Simulation summary

- ordered Cd₀.₅Hg₀.₅Se₀.₅Te₀.₅ (space group P3m1): Stillinger-Weber (force field) incompressibility 47 GPa
- L10 AuCu (space group P4/mmm), (110) surface, 16.0 Å film: DFT-PBE (remark: doubtful: it includes the strain energy of another functional's geometry) E_surf 1.30 J/m^2
- ordered Al₁.₅In₀.₅O₃ (space group R3), neutral O vacancy (V_O) (4-fold site), 40-atom cell: DFT-r2SCAN average outward movement of the atoms coordinating the defect site -0.053 angstrom, maximum host-atom displacement 0.515 angstrom
- SnGe₂N₄ (space group P2₁/m), (010) face, 6.4 Å film: PBE+D3 electron affinity 5.53 eV
- strontium bromide (space group Pnma), neutral Br vacancy (V_Br) (3-fold site), 24-atom cell: DFT-PBE average outward movement of the atoms coordinating the defect site -0.047 angstrom, maximum host-atom displacement 0.063 angstrom
- AlIn5P2As3Sb (space group P1), neutral P vacancy (next to 1 Al and 3 In), 36-atom cell, from the pure elements: DFT-PBEsol (remark: doubtful: it includes the strain energy of another functional's geometry) formation energy E_f 2.50 eV
- HgSnN₂ (space group P3m1), (11-20) face, 3.5 Å film: DFT-PBEsol average nearest-neighbor distance ⟨dNN⟩ 2.064 angstrom, z_max − z_min of the slab's atomic positions 1.582 angstrom, shortest interatomic distance 2.033 angstrom
- MgZnO2 (space group R3m), (11-20) surface, 4.9 Å film: DFT-HSE06 calculated minimum direct band gap 3.758 eV; vs experimental value: MgZnO2 (alloy, P63mc): band gap = 4.5 eV (film)
- Al4PAs2Sb (space group R3m), (11-20) surface, 10.2 Å film: DFT-PBEsol electron affinity 4.64 eV
- ordered Zn₀.₅Cd₀.₅Ge₀.₅Si₀.₅O₃ (space group R3): DFT-PBEsol formation energy from the elements -1.89 eV atom⁻¹
- gold(I) bromide, free-standing 2D crystal: DFT-HSE06 calculated widest DOS gap near the Fermi level EF 3.070 eV, calculated energy of the lowest unoccupied state relative to the highest occupied state 3.070 eV
- InGaO₃ (space group P6₃/mmc), P at the O position (P_O) (3-fold site), 1 in 18: DFT-PBE calculated energy of the lowest unoccupied state relative to the highest occupied state 0.078 eV